Simulation summary

SrCu2Ga [C2/m] | mBEEF | average volume per atom 21 Å³/atom; vs expt.: SrCu2Ga (R-3m): volume = 20.96 Å³/atom (diffraction)
rhombohedral Er<sub>2</sub>SbSe [R-3m] | hybrid DFT (HSE06) | net spin moment 1.5 μB/atom
orthorhombic Ga<sub>3</sub>AlSb<sub>3</sub>N [Pmm2] | DFT-PBEsol | formation energy from the elements -0.1 eV/atom
cubic SrCaRuH<sub>6</sub> (strontium calcium ruthenium hydride) [F-43m] | DFT (LDA) (remark: doubtful) | hole conductivity effective mass (directional harmonic mean) 9.177 m₀
monoclinic Ti-Al-Sn compound Ti<sub>4</sub>AlSn [C2/m] | hybrid DFT (HSE06) | density of electronic states g(E) within roughly 0.2 eV on either side of the Fermi level 0.402 states/eV per atom
monoclinic Sc<sub>4</sub>Pb<sub>3</sub>Ge (scandium lead germanide) [Cm] | DFT (r2SCAN) | density of electronic states g(E) within roughly 0.4 eV on either side of the Fermi level 0.567 states/eV per atom | largest normal-mode wavenumber at the simulation cell's Brillouin-zone center 227.5 cm^-1 | formation energy referenced to the Cmcm phases of ScPb and ScGe 57.80 meV per atom
monoclinic In<sub>2</sub>Ga<sub>2</sub>AsSbP<sub>2</sub> [Pm] | DFT-PBEsol (remark: without LO-TO splitting) | highest Γ-point phonon frequency 353 cm^-1
tetragonal ordered Ge<sub>0.5</sub>Si<sub>0.5</sub>C [P-4m2], (001) biaxial strain, ε = +2% | RS-DDH | calculated smallest valence-to-conduction band gap at the same k-point 2.578 eV
hexagonal chromium dinitride [P6<sub>3</sub>/mmc] | PET-OMat-S (machine-learned potential) | formation energy from the elements -0.4 eV/atom
orthorhombic Ga<sub>2</sub>Al<sub>2</sub>P<sub>3</sub>As [Fmm2] | DFT (r2SCAN) | ρ<sub>calc</sub> 3.573 g/cm³ | mean nearest-neighbour distance 2.377 Å | unit cell dimension a 7.804 Å | cell length b 7.805 Å | c 11.02 Å | mean separation ⟨d⟩ between gallium and its 4 closest neighbors 2.390 Å
orthorhombic BaSr<sub>3</sub>Ca<sub>4</sub>Sb<sub>4</sub> (barium strontium calcium antimonide) [Amm2] | hybrid DFT (HSE06) | average volume per atom 36 Å³/atom
tetragonal PdCuAsSe [P4/nmm] | DFT (r2SCAN) | average volume per atom 22 Å³/atom
rhombohedral InGa<sub>3</sub>P<sub>3</sub>As [R3m] | DFT (r2SCAN) | ρ<sub>calc</sub> 4.595 g/cm³ | mean nearest-neighbour distance 2.397 Å | unit cell dimension a 3.971 Å | c 39.05 Å | mean distance d<sub>avg</sub> of the 4 nearest atoms from the As site 2.443 Å
orthorhombic ordered Fe<sub>2</sub>Sb<sub>0.5</sub>As<sub>0.5</sub> [Imma] | SCAN+rVV10 | net spin moment 1.8 μB/atom
trigonal tristrontium diarsenide [P-3m1] | DFT-PBEsol (remark: without LO-TO splitting) | highest Γ-point phonon frequency 159 cm^-1
Y2Rh3Cu [R-3m] | PBEsol+DMFT | max. long-lived d moment (PM state) 0.076 μB | max. instantaneous d moment 1.210 μB | quasiparticle mass enhancement 1.095